{"compound": "Al3CoAg2", "space_group": "P4/mmm, no. 123", "method": "r2SCAN meta-GGA", "remark": "without LO-TO splitting", "highest zone-center phonon frequency [cm-1]": 377}
{"compound": "InTi3Si2", "space_group": "P4/mmm, no. 123", "method": "DFT (PBEsol)", "remark": "without LO-TO splitting", "highest zone-center phonon frequency [cm-1]": 363}
{"compound": "CuSrBaO2Se", "space_group": "I4/mmm, no. 139", "system": "biaxially strained by +1.5% in the (001) plane", "method": "HSEsol", "remark": "without LO-TO splitting", "highest zone-center phonon frequency [cm-1]": 448}
{"compound": "L12 Co3Ta", "system": "under biaxial strain of +1.5% in the (001) plane, other dimensions fixed", "method": "DFT (PBEsol)", "remark": "without LO-TO splitting", "highest zone-center phonon frequency [cm-1]": 248}
{"compound": "PdRb2H6", "space_group": "Fm-3m, no. 225", "method": "DFT-LDA", "remark": "without LO-TO splitting", "highest zone-center phonon frequency [cm-1]": 1973}
{"compound": "TiN", "space_group": "P-62m, no. 189", "method": "HSE06 hybrid DFT", "remark": "without LO-TO splitting", "highest zone-center phonon frequency [cm-1]": 764}
{"compound": "V2SiMoC4", "space_group": "P3m1, no. 156", "method": "PET-MAD-S 1.6 (machine-learned potential)", "remark": "without LO-TO splitting", "highest zone-center phonon frequency [cm-1]": 779}
{"compound": "GaAl3Au4Mg4", "space_group": "P-43m, no. 215", "method": "DFT (PBEsol)", "remark": "without LO-TO splitting", "highest zone-center phonon frequency [cm-1]": 285}
{"compound": "ZrS3", "space_group": "P2_1/m, no. 11", "system": "+1% uniaxial deformation along [100]", "measured": "unstrained ZrS3 (P21/m): highest zone-centre phonon 530 cm⁻¹ (Raman)", "method": "HSE06+D3", "remark": "without LO-TO splitting", "highest zone-center phonon frequency [cm-1]": 559}
{"compound": "Sn2BaO3", "space_group": "Imma, no. 74", "method": "SevenNet-l3i5 (machine-learned potential)", "remark": "doubtful: it relaxed to a cell whose proportions differ from the given one's by over 8%; without LO-TO splitting", "highest zone-center phonon frequency [cm-1]": 444}
{"compound": "SnHfGe2O8", "space_group": "Cm, no. 8", "method": "r2SCAN meta-GGA", "remark": "without LO-TO splitting", "highest zone-center phonon frequency [cm-1]": 815}
{"compound": "AlGa3BP5", "space_group": "Imm2, no. 44", "method": "PET-MAD-S 1.6 (machine-learned potential)", "remark": "without LO-TO splitting", "highest zone-center phonon frequency [cm-1]": 646}
{"compound": "AlGaNbTi", "space_group": "Pmmm, no. 47", "system": "biaxially strained by -1% in the (100) plane", "method": "r2SCAN meta-GGA", "remark": "without LO-TO splitting", "highest zone-center phonon frequency [cm-1]": 339}
{"compound": "AlBN2", "space_group": "Cm, no. 8", "system": "biaxially strained by -1.5% in the (001) plane", "method": "r2SCAN+rVV10", "remark": "without LO-TO splitting", "highest zone-center phonon frequency [cm-1]": 1153}
{"compound": "PbCaK2O4", "space_group": "P2/m, no. 10", "method": "HSE06 hybrid DFT", "remark": "without LO-TO splitting", "highest zone-center phonon frequency [cm-1]": 491}
{"compound": "BaCoCuP2", "space_group": "I-4m2", "method": "SevenNet-l3i5 (machine-learned potential)", "remark": "without LO-TO splitting", "highest zone-center phonon frequency [cm-1]": 344}